EuSnP (P4/nmm): calculated and measured properties

Volume: calculated: r2SCAN+rVV10 26.02 Å³/atom; r²SCAN 26.51 Å³/atom | lab: 26.73 Å³/atom (diffraction)